Q: What does DFT (r2SCAN) give for AuNiP (gold nickel phosphide) (P4/nmm, no. 129)?
A: The mean density of states in a window of roughly ±0.2 eV centred on EF is 0.709 states/eV per atom.

Task: estimate the HSE06+D3(BJ) result for C14H8CuN6O2 (P-1, no. 2) (P = 3 GPa).
Answer: net magnetic moment μ 0.0 μ_B/atom

Task: estimate the DFT (r2SCAN) result for La6SnPb2 intermetallic (Amm2, no. 38).
Answer: density 7.354 g/cm^3, mean nearest-neighbour (NN) spacing 3.252 Å, cell parameter a 4.720 Å, length of lattice vector b 14.91 Å, c-axis length 8.772 Å and average Sn-site bond length (8 nearest neighbors) 3.297 Å

Q: What does MGGAC give for LiNbFeSn (F-43m) (-0.5% biaxial strain in the (001) plane)?
A: The calculated minimum direct band gap is 1.448 eV.

Q: What does optPBE-vdW give for CuS2Sb (Pnma, no. 62) (P = 3 GPa)?
A: The absorption edge at α = 10 μm⁻¹ is 1.654 eV, the reflectance (589 nm) is 47.49 %, the refractive index n (λ = 589 nm) is 4.601, the extinction coefficient at 589 nm is 1.919, the refractive index n (λ = 193 nm) is 1.685 and the extinction coefficient at 193 nm is 1.994.

Task: estimate the DFT (r2SCAN) result for GeSi8Sn3 (Cm, no. 8) (-1.5% [001] uniaxial strain).
Answer: mean density of states in a window of roughly ±0.4 eV centred on EF 0.083 states/eV per atom, strain energy Es 1.979 meV/atom and uniaxial stress (tension positive) -1.630 GPa

Q: What does hybrid DFT (HSE06) give for CaSnN2 (calcium tin nitride) (P4/nmm, no. 129)?
A: The density is 4.965 g/cm^3, the mean nearest-neighbour (NN) spacing is 2.114 Å, the cell parameter a is 3.879 Å, the c-axis length is 8.303 Å and the average Sn-site bond length (5 nearest neighbors) is 2.116 Å.

Q: What does r²SCAN+D3(BJ) give for C10H8As3O6Ta (C2)?
A: The density is 2.793 g/cm^3, the mean nearest-neighbour (NN) spacing is 1.298 Å, the length of lattice vector b is 14.65 Å, the c-axis length is 6.529 Å, the β angle of the conventional unit cell is 128.9 ° and the average Ta-site bond length (2 nearest neighbors) is 1.770 Å.

Q: What does SCAN+rVV10 give for TiC (titanium carbide) (Cmmm, no. 65)?
A: The volume per atom is 11 Å³ per atom.
Measurements on TiC (Fm-3m) find a volume of 10.13 Å³/atom (diffraction).

Task: estimate the PBEsol+DMFT result for Mn3CuAl4 intermetallic (Pmmm, no. 47) (ε_biax = -2.4% in the (001) plane).
Answer: largest long-lived d-shell local moment in the paramagnetic state 1.885 μ_B, highest instantaneous on-site magnetic moment of the d electrons 2.503 μ_B and quasiparticle mass renormalisation 3.456

Q: What does hybrid DFT (HSE06) give for BeHgZn3Se5 (beryllium mercury zinc selenide) (Imm2, no. 44)?
A: The calculated E_gap is 1.9 eV.

Q: What does HSE06+D3 give for RuO4 (ruthenium oxide) (C2/c, no. 15) (ε_biax = +2% in the (001) plane)?
A: The cell parameter a is 9.591 Å, the length of lattice vector b is 4.607 Å, the c-axis length is 8.578 Å, the density is 3.246 g/cm^3, the mean nearest-neighbour (NN) spacing is 1.670 Å and the minimum first-shell distance around O is 1.670 Å.
As measured, unstrained RuO4 (monoclinic, C2/c) has a density of 3.29 g/cm³ (relative density).